yttrium gallium garnet (Ga5O12Y3) / rev-vdW-DF2 / cell length a 12.346 Å [expt.: a = 12.27 Å (garnet)]
β-MnS in F-43m / RPBE / cell length a 5.578 Å [expt.: a = 5.61 Å (zincblende, red form)]
Au2HfAl in Fm-3m / SCAN / cell length a 6.509 Å [expt.: a = 6.55 Å (Cu2AlMn type, from two-phase alloy of this nominal composition, X-ray powder diffraction)]
A15 Nb3Sn in Pm-3n / SCAN / cell length a 5.293 Å [expt.: a = 5.295 Å (powder, 300 K, synchrotron X-ray diffraction)]
layered CoLiO2 / MS2 / cell length a 2.806 Å / lattice parameter c 13.969 Å [expt.: a = 2.816, c = 14.08 Å (HT-LCO, layered)]
beta′-AgMg / optB88-vdW / cell length a 3.316 Å [expt.: a = 3.28 Å (diffraction)]
cubic GaMnNi2 in #225 / LAK / cell length a 5.895 Å [expt.: a = 5.825 Å (cubic L2_1 Heusler austenite, powder, neutron diffraction)]
monoclinic P2S6Zn2 in #12 / vdW-DF-cx / cell length a 5.931 Å / b 10.274 Å / lattice parameter c 6.705 Å / beta 106.99 deg [expt.: a = 5.958, b = 10.325, c = 6.765 Å (monoclinic layered, single crystal, single-crystal XRD, on the paper's own axes)]
scheelite O4SrW / r2SCAN0 / cell length a 5.411 Å / lattice parameter c 11.870 Å [expt.: a = 5.41, c = 11.92 Å (H0_4 type)]
NaInSe2 in R-3m / DFT (r2SCAN) / cell length a 3.995 Å / lattice parameter c 20.933 Å [expt.: a = 3.972, c = 20.89 Å (CsCl2I type)]
rock-salt TeYb / DFT (PBE) / cell length a 6.301 Å [expt.: a = 6.353 Å (NaCl type)]
hcp Tb in #194 / r2SCAN+rVV10 / cell length a 3.602 Å / lattice parameter c 5.742 Å [expt.: a = 3.6, c = 5.697 Å (hcp, 297 K, X-ray diffraction)]
CoBr2 in P-3m1 / DFT (r2SCAN) / cell length a 3.747 Å / lattice parameter c 6.400 Å [expt.: a = 3.728 Å (CdI2 type)]
monoclinic CuP2 in #14 / vdW-DF3-opt2 / cell length a 5.784 Å / b 4.812 Å / lattice parameter c 7.511 Å / beta 112.64 deg [expt.: a = 5.8, b = 4.806, c = 7.526 Å (X-ray diffraction, on the paper's own axes)]
monoclinic Cl3Ga in #12 / revPBE+D3 / cell length a 11.976 Å / b 6.884 Å / lattice parameter c 6.988 Å / beta 125.44 deg
bismuthinite (Bi2S3) / DFT (LDA) / cell length a 11.012 Å / b 3.940 Å / lattice parameter c 10.833 Å [expt.: a = 11.322 Å (powder X-ray diffraction, on the paper's own axes)]
MnP-type IrSi / r2SCAN-L / cell length a 5.545 Å / b 3.330 Å / lattice parameter c 6.239 Å [expt.: a = 5.558, b = 3.211, c = 6.273 Å (diffraction, on the paper's own axes)]
β-Ga2O3 / optB88-vdW / cell length a 12.386 Å / b 3.077 Å / lattice parameter c 5.864 Å / beta 103.73 deg [expt.: a = 12.214, b = 3.037, c = 5.798 Å (beta (monoclinic), on the paper's own axes)]
B2 GaNi in #221 / DFT (PBE) / cell length a 2.918 Å [expt.: a = 2.879 Å (β, CsCl type)]
CsCl-type TmCd in Pm-3m / vdW-DF-cx / cell length a 3.636 Å [expt.: a = 3.663 Å (CsCl type, 298 K)]
1T-SnSe2 in P-3m1 / vdW-DF-cx / cell length a 3.835 Å / lattice parameter c 6.051 Å [expt.: a = 3.81, c = 6.14 Å (single crystal)]
Co2TiSi in Fm-3m / vdW-DF-cx / cell length a 5.696 Å [expt.: a = 5.743 Å]
hexagonal Al5Co2 in #194 / r2SCAN+rVV10 / cell length a 7.600 Å / lattice parameter c 7.508 Å [expt.: a = 7.656, c = 7.593 Å]
cubic Fe4LaSb12 in #204 / MS2 / cell length a 9.100 Å [expt.: a = 9.139 Å]